Computed values

Formula	Space group	System	Method	Atomic volume [A^3/atom]	experiment
orthorhombic IrSeBr	Pmmn	at 1 gigapascals	HSE06+D3(BJ)	21.5	-
orthorhombic Ni$_3$AgCuAl$_3$	Pmm2	-	SevenNet-0 (machine-learned potential)	13.1	-
C16H4F10N4	P-1	at 2 GPa	MACE-MPA-0+D3(BJ) (machine-learned potential)	9.8	C16H4F10N4 (P-1) at ambient pressure: volume = 10.82 Å³/atom (100 K, diffraction)
trigonal Rh$_2$Ga$_2$Sn	P$\bar{3}$m1	-	LDA	16.4	-
hexagonal FeZn$_2$Al$_6$	P$\bar{6}$2m	under biaxial strain of -0.5% in the (0001) plane	PBEsol	14.6	-
tetragonal Ba$_6$SiGeO$_2$	I$\bar{4}$2m	-3% strain applied along the [110] axis	mBEEF	30.6	-
LaYO2Te	I4mm	-1.6% biaxial strain in the (001) plane	PBEsol	19.7	-
tetragonal NbOF$_2$	P4/mmm	-	MACE-MPA-0 (machine-learned potential)	17.3	-